1. GaInSSe in Cm, #8: r2SCAN+D3(BJ) V/N 25.5 Å^3/atom
2. CaF2 (calcium fluoride), thin (111)-oriented layer, ~13 Å thick, outermost F replaced by H: HSE06@PBE CBM depth below vacuum 1.13 eV
3. Pb3C2Ge(11-20) surface in P3m1, #156, 8.0 Å slab: vdW-DF (remark: doubtful: it includes the strain energy of another functional's geometry) surface energy σ 0.49 J/m2
4. zincblende scandium nitride: LDA computed maximum gap around the Fermi energy 2.308 eV, computed occupied-unoccupied gap 2.308 eV; vs expt.: ScN (Fm-3m): band gap 0.9 eV
5. Cu2Al3 in R-3m: PBEsol (remark: doubtful: it includes the strain energy of another functional's geometry) E_f -0.07 eV atom⁻¹
6. 2H-aluminum phosphide: r2SCAN (remark: doubtful: it includes the strain energy of another functional's geometry) E_f -0.75 eV atom⁻¹; vs expt.: AlP (F-43m): formation enthalpy -160 kJ/mol (298 K, thermochemical tables)
7. ZrHfSrBaO6 in P2/m, #10: PBE V/N 14.6 Å^3/atom
8. PtSnS4 in P2/m, #10, 2D slab, 1-layer-thick film: WC CBM depth below vacuum 4.79 eV
9. CuRu(10-10) surface in R-3m, #166, 4.5 Å slab: PBEsol mean nearest-neighbour (NN) spacing 2.467 angstrom, film thickness measured between the outermost atomic centers 3.951 angstrom, shortest interatomic distance 2.415 angstrom
10. NaMo3S3 in P63/m, (0001) surface, 8.9 Å film: PBE E_vac − E_VBM 4.40 eV
11. ZnReHf2(110) surface in Fm-3m, #225, 9.2 Å slab: PBEsol density of states N(E) averaged over approximately EF ± 0.2 eV 0.738 states/eV per atom
12. SnGeO4 in P-421m: r2SCAN a 4.588 angstrom, length of lattice vector c 6.100 angstrom, theoretical density 6.604 g/cm³, mean nearest-neighbour (NN) spacing 1.923 angstrom, shortest interatomic distance 1.899 angstrom
13. Fe (iron), thin (110)-oriented layer, ~14 Å thick, outermost Fe replaced by Ni: PBEsol mean nearest-neighbour (NN) spacing 2.393 angstrom, thickness d from the bottommost to the topmost atom 11.80 angstrom, distance from a substituent to the closest unsubstituted atom of the slab 2.370 angstrom
14. GeSiO4 in Pmmm, #47: LDA (remark: doubtful: it includes the strain energy of another functional's geometry) E_f -2.55 eV atom⁻¹
15. defect chalcopyrite zinc aluminum selenide, neutral Al vacancy (site 1 of 2), 35-site supercell: PBEsol computed maximum gap around the Fermi energy 0.716 eV, computed occupied-unoccupied gap 0.323 eV; vs expt.: undoped ZnAl2Se4 (I-4): band gap 3.52 eV (13 K, optical energy gap)
16. Pb8SSe3Te4 in C2/m, #12, neutral Te vacancy (site 1 of 2), 32-site supercell: r2SCAN computed maximum gap around the Fermi energy 0.286 eV, computed occupied-unoccupied gap 0.286 eV
17. Al2InScN4 in I-4, #82, neutral Sc vacancy, supercell size: 32 atoms, reference: pure elements: PBEsol E_f 9.13 eV
18. MoHfO5(100) surface in Pmn21, #31, 9.6 Å slab: PET-MAD-S 1.6 (machine-learned potential) surface energy σ 0.36 J/m2
19. ZrTiO4 (zirconium titanate) in P2/c, #13: PBEsol shortest interatomic distance 1.918 angstrom
20. VZrS4 in P-6m2, #187, substitutional As on the S site (next to 3 Zr), biaxial ε∥ = +1% on (0001), doping level 1/16: LDA density of states N(E) averaged over approximately EF ± 0.4 eV 0.648 states/eV per atom, degree of spin polarisation around EF -6.52 %, total magnetic moment per cell 1.411 μB, largest local magnetic moment (spin contribution) 0.419 μB
21. cotunnite-type calcium hydride(010) surface in Pnma, #62, 5.3 Å slab: PBEsol film thickness measured between the outermost atomic centers 4.253 angstrom, shortest interatomic distance 2.086 angstrom
22. Zn4HgSe4Te in Imm2, #44: SevenNet-l3i5 (machine-learned potential) frequency of the lowest Γ-point optical mode (negative values denote imaginary frequencies) 28.18 1/cm
23. Ga3P2As(100) surface in I-4m2, #119, 7.8 Å slab: PBE (remark: doubtful: it includes the strain energy of another functional's geometry) surface energy σ 0.69 J/m2
24. Na4ZrCO6 in C2, (100) surface, 14.0 Å film: PBEsol (remark: doubtful: it includes the strain energy of another functional's geometry) surface energy σ 0.55 J/m2